DFT results

crystal; space group; case; theory; result; observed
PaV3O6; R3; -; r2SCAN+rVV10; "density 6.98 g/cm³; energy above competing phases 49 meV/atom; cohesive energy 6.82 eV/atom"; -
sodium cuprate(III); C2/m, #12; -; the RPA on the volume (on PBEsol's orbitals); volume by the RPA 11.53 Å³ per atom; volume = 11.44 Å³/atom (diffraction)
olivine-type Mg₂SiSe₄; -; -; diffusion Monte Carlo on cohesion (with LDA's fixed nodes); cohesive energy by diffusion Monte Carlo 3.71 eV per atom; -
Ti₂MnFe₃; P6₃/mmc, #194; (101̄1) surface; r2SCAN; surface energy 2.6 J/m2; -